Calculated properties

Within r²SCAN, orthorhombic AgYS2 (Pmm2, orthorhombic) is found to have a density of 5.134 g/cc, a mean nearest-neighbour distance of 2.643 Å, a length of lattice vector a of 4.020 Å, a unit-cell parameter b of 5.297 Å, a unit-cell edge length c of 3.963 Å and a mean radius of the first coordination shell around the sulfur site of 2.730 Å.

Measurements on HfNBr (R-3m) find a = 3.61, c = 29.294 Å (single crystal, single-crystal X-ray diffraction). beta-hafnium nitride bromide was studied in r2SCAN+D3(BJ), where its density equals 8.224 g/cc, its mean nearest-neighbour distance equals 2.372 Å, its length of lattice vector a equals 3.604 Å and its average Hf-site bond length (4 nearest neighbors) equals 2.131 Å.